Simulation summary

rhombohedral Sb (space group R-3m) was studied in r²SCAN, where its computed band gap equals 0.00 eV. In experiments on Sb (amorphous), the band gap is 0.1 eV. hexagonal CaZnOS (space group P63mc, no. 186) (on the r2SCAN structure) was studied in QSGW with the vertex, where its computed band gap equals 4.83 eV. As measured, it has a band gap of 3.7 eV (experimental value quoted from Sambrook et al. 2007). Within an optimally tuned hybrid, perovskite NdScO3 (on the r2SCAN structure) (remark: 4f levels left out) is found to have a computed band gap of 6.75 eV. As measured, NdScO3 (Pnma) has a band gap of 5.52 eV (film, ellipsometry). Within HSE06, monoclinic Pb7Bi4Se13 (space group C2/m, no. 12) is found to have a computed band gap of 1.04 eV. In experiments on it, the optical gap is 0.23 eV (at an unstated temperature, by diffuse reflectance).